crystal; space group; system; expt.; functional; remark; result
GeSiO4; Pmn2_1; (100) slab, 5.6 Å film; -; HSE06@PBE; -; ionization potential 9.45 eV
WC-type tantalum(IV) carbide; P-6m2; -; -; DFT-LDA; -; "DOS near EF (about ±0.4 eV) 0.718 states/eV per atom; frequency of the highest optical mode at Γ in the computed cell 552.3 1/cm"
HfZrTiN3; P3m1; Zr-site Ta (TaZr), 1 in 4; -; GGA-PBE; -; DOS near EF (about ±0.4 eV) 0.336 states/eV per atom
SbPbAsO6; P312; (11-20) slab, 5.2 Å film; -; GGA-PBEsol; -; EA 3.63 eV
B2CTe; P3m1; -; -; vdW-DF2; -; "DOS near EF (about ±0.2 eV) 0.196 states/eV per atom; Fermi-surface average of vF 5.841 10⁵ m/s"
PbHfS3; Pnma; -; -; PET-OMAD-S+D3(BJ) (machine-learned potential); -; E_f -1.30 eV/atom
TaWSe2Te2; P3m1; under +2% of biaxial strain in the (0001) plane; -; LAK; doubtful; DOS near EF (about ±0.4 eV) 0.374 states/eV per atom
CdP4; P21/c; (010) surface, 10.2 Å film; -; GGA-PBEsol; -; "mean NN distance 2.297 Å; film thickness t from the outermost nuclear positions 8.890 Å; minimum nearest-neighbour distance 2.165 Å"
Sn2Ge2C; Cm; (010) slab, 3.9 Å film; -; r²SCAN; doubtful: it includes the strain energy of another functional's geometry; surface energy σ 0.48 J/m^2
Ti2CN; R-3m; C-site O (OC), 1 in 7; -; AM05; -; DOS near EF (about ±0.4 eV) 0.320 states/eV per atom
Hf5ZrN6; C2/m; -; -; GGA-PBEsol; -; E_f -1.96 eV/atom
MgZnSe2; P3m1; (11-20) slab, 8.3 Å film; -; r2SCAN+D4; doubtful: it includes the strain energy of another functional's geometry; surface energy σ 0.50 J/m^2
Ba3P4; Fdd2; (010) slab, 13.8 Å film; -; PBE+D4; -; EA 2.16 eV
palladium; -; (001) slab, 9.7 Å film; Pd (Fm-3m): work function = 4.98 eV; GGA-PBE; -; work function φ 5.08 eV
InAl4Sb5; R3m; (11-20) slab, 8.9 Å film; -; GGA-PBE; -; theoretical lowest direct bandgap 1.190 eV
ferroelectric lithium metatantalate; R3c; -; volume = 10.57 Å³/atom (293 K, diffraction); GGA-PBE; -; mean atomic volume 10.8 Å³/atom
NaGeNO; Pca21; (100) surface, 14.0 Å film; -; HSE06@PBE; -; ionization potential 6.54 eV
D022 vanadium trialuminide; -; (100) slab, 3.8 Å film; -; GGA-PBE; -; "DOS near EF (about ±0.2 eV) 0.769 states/eV per atom; spin polarisation near the Fermi level -3.53 %; maximum spin magnetic moment on a single atom 1.360 μ_B"
In2AlP2As; Imm2; (100) slab, 4.2 Å film; -; GGA-PBE; -; EA 3.58 eV
PdNiSi2; P2_1/m; -; -; GGA-PBE; -; minimum nearest-neighbour distance 2.294 Å
BiSb3SeTe5; Cm; -; -; MACE-MPA-0+D3(BJ) (machine-learned potential); -; minimum optical phonon frequency ω_min at the Γ point (imaginary modes negative) 41.68 1/cm
NaLiY2S4; C2/m; -; -; GGA-PBEsol; -; "Hill shear modulus 32.38 GPa; Hill Young's modulus EH 79.97 GPa; Poisson's ratio (Voigt–Reuss–Hill average) 0.235"
MnP-type nickel monosilicide; Pnma; (100) slab, 10.2 Å film; NiSi (Pnma): work function = 4.7 eV; GGA-PBEsol; -; work function φ 4.87 eV
InAl3O6; R-3; -; -; HSE06@PBE; -; "theoretical largest gap near EF 5.564 eV; theoretical E_gap (HOMO-LUMO) 5.564 eV"
MgZnNF; P-6m2; (11-20) slab, 7.0 Å film; -; GGA-PBEsol; -; EA 3.18 eV
Ta2WS6; Cm; two-dimensional crystal, 2 layers; -; PBE+D3(BJ); -; DOS near EF (about ±0.2 eV) 0.539 states/eV per atom
K2Pb2Si2O7; P-3; (10-10) slab, 5.0 Å film; -; GGA-PBEsol; -; ionization potential 4.78 eV
WSnS4; Pmma; -; -; DFT-LDA; doubtful: it relaxed to a cell whose proportions differ from the given one's by over 8%; theoretical band gap 0.00 eV
Sc2In3Al3N8; Cm; neutral antisite In on the Al sublattice (InAl) (site 3 of 3), 32-atom cell; -; GGA-PBE; -; "theoretical largest gap near EF 1.529 eV; theoretical E_gap (HOMO-LUMO) 1.529 eV"
baddeleyite-type hafnium(IV) oxide; -; (010) slab, 7.8 Å film; -; GGA-PBE; -; ionization potential 3.53 eV
aluminium arsenide; -; (110) slab, 6.1 Å film; AlAs (F-43m): ionisation energy = 6 eV; HSE06@PBE; -; ionization potential 5.77 eV
InGaPAs; R3m; neutral Ga vacancy (VGa), 28-atom cell; -; GGA-PBEsol; doubtful; "net magnetic moment of the simulation cell (spin only) 0.009 μ_B; maximum spin magnetic moment on a single atom 0.002 μ_B"